Simulation summary

the Fe-Ir-Ga compound FeIr<sub>2</sub>Ga<sub>3</sub> (P4/mmm, No. 123) was studied in HSE06 (remark: without LO-TO splitting), where its maximum zone-center phonon frequency (no LO-TO splitting) equals 282 cm^-1.
Within PBEsol, the Ta-Ru-Co compound TaRuCo<sub>2</sub> (P4/mmm, No. 123) (+2.4% [100] uniaxial strain, lateral dimensions fixed) (remark: without LO-TO splitting) is found to have a maximum zone-center phonon frequency (no LO-TO splitting) of 228 cm^-1.
Within PBEsol, the cobalt nickel sulfide CoNiS<sub>3</sub> (R-3, No. 148) (remark: without LO-TO splitting) is found to have a maximum zone-center phonon frequency (no LO-TO splitting) of 407 cm^-1.
the zirconium selenide Zr<sub>3</sub>Se<sub>2</sub> (I4/mmm, No. 139) was studied in rVV10 (remark: without LO-TO splitting), where its maximum zone-center phonon frequency (no LO-TO splitting) equals 233 cm^-1.
the Ti-Mo-Ni-Al compound TiMoNiAl<sub>5</sub> (P2, No. 3) was studied in PET-OMat-S (machine-learned potential) (remark: without LO-TO splitting), where its maximum zone-center phonon frequency (no LO-TO splitting) equals 394 cm^-1.
Within GAM, the Ir-Pd compound Ir<sub>5</sub>Pd (P4/mmm, No. 123) (remark: without LO-TO splitting) is found to have a maximum zone-center phonon frequency (no LO-TO splitting) of 206 cm^-1.
TlICl<sub>6</sub> (R-3m, No. 166) was studied in r2SCAN (remark: without LO-TO splitting), where its maximum zone-center phonon frequency (no LO-TO splitting) equals 299 cm^-1.
Within MACE-MPA-0 (machine-learned potential), Sn<sub>3</sub>Pb<sub>3</sub>Se<sub>5</sub>Te (P3m1, No. 156) (remark: without LO-TO splitting) is found to have a maximum zone-center phonon frequency (no LO-TO splitting) of 158 cm^-1.
Within PBEsol, low cristobalite (silica) (remark: without LO-TO splitting) is found to have a maximum zone-center phonon frequency (no LO-TO splitting) of 1184 cm^-1. Experimentally, SiO2 (P41212) has a highest zone-centre phonon of 1196 cm⁻¹ (powder, infrared spectroscopy).
Mg<sub>2</sub>LuSbO<sub>6</sub> (C2/m, No. 12) was studied in MACE-MPA-0 (machine-learned potential) (remark: without LO-TO splitting), where its maximum zone-center phonon frequency (no LO-TO splitting) equals 723 cm^-1.
cubic antiperovskite Ba<sub>3</sub>SnO (uniaxially strained by -1.5% along [001]) was studied in MACE-MPA-0 (machine-learned potential) (remark: without LO-TO splitting), where its maximum zone-center phonon frequency (no LO-TO splitting) equals 151 cm^-1.
BaBiLiSSe<sub>2</sub> (Cmcm, No. 63) was studied in SevenNet-l3i5+D3(BJ) (machine-learned potential) (remark: without LO-TO splitting), where its maximum zone-center phonon frequency (no LO-TO splitting) equals 311 cm^-1.
Within PET-OMat-S (machine-learned potential), LaPdInGa2 (Imm2) (remark: without LO-TO splitting) is found to have a maximum zone-center phonon frequency (no LO-TO splitting) of 223 cm^-1.
Sb3Te4 (P63/m) was studied in PET-OMAD-S (machine-learned potential) (remark: without LO-TO splitting), where its maximum zone-center phonon frequency (no LO-TO splitting) equals 162 cm^-1.
CoNiGe<sub>2</sub>Si<sub>2</sub> (R3m, No. 160) was studied in PET-OMat-S (machine-learned potential) (remark: without LO-TO splitting), where its maximum zone-center phonon frequency (no LO-TO splitting) equals 344 cm^-1.
Within rVV10, ZrVS<sub>3</sub>Se (Pm, No. 6) (remark: without LO-TO splitting) is found to have a maximum zone-center phonon frequency (no LO-TO splitting) of 331 cm^-1.
Within PBEsol, cubic perovskite barium metasilicate (remark: without LO-TO splitting) is found to have a maximum zone-center phonon frequency (no LO-TO splitting) of 512 cm^-1.
MgZrBi (P4/nmm) was studied in PET-OMat-S (machine-learned potential) (remark: without LO-TO splitting), where its maximum zone-center phonon frequency (no LO-TO splitting) equals 218 cm^-1.
Within PET-OMat-S (machine-learned potential), In<sub>3</sub>GaAs<sub>2</sub>Sb<sub>2</sub> (Amm2, No. 38) (remark: without LO-TO splitting) is found to have a maximum zone-center phonon frequency (no LO-TO splitting) of 198 cm^-1.
Within PET-OMat-S (machine-learned potential), Ca<sub>2</sub>CN<sub>2</sub>H<sub>2</sub> (P-3m1, No. 164) (remark: without LO-TO splitting) is found to have a maximum zone-center phonon frequency (no LO-TO splitting) of 2161 cm^-1.
Within PBEsol, Rb<sub>2</sub>CuAuCl<sub>2</sub>Br<sub>4</sub> (I4/mmm, No. 139) (remark: without LO-TO splitting) is found to have a maximum zone-center phonon frequency (no LO-TO splitting) of 375 cm^-1.
the scandium indium tungsten oxide Sc<sub>3</sub>In<sub>3</sub>WO<sub>12</sub> (R3, No. 146) was studied in CHGNet 0.3.0+D3(BJ) (machine-learned potential) (remark: without LO-TO splitting), where its maximum zone-center phonon frequency (no LO-TO splitting) equals 766 cm^-1.
Within MACE-MPA-0 (machine-learned potential), Ba<sub>2</sub>FeTaO<sub>6</sub> (barium iron tantalate) (P4/mmm, No. 123) (remark: not the ground state; without LO-TO splitting) is found to have a maximum zone-center phonon frequency (no LO-TO splitting) of 652 cm^-1.
Pb<sub>2</sub>Zn<sub>4</sub>SSe<sub>5</sub> (P3m1, No. 156) was studied in PET-OMat-S (machine-learned potential) (remark: without LO-TO splitting), where its maximum zone-center phonon frequency (no LO-TO splitting) equals 210 cm^-1.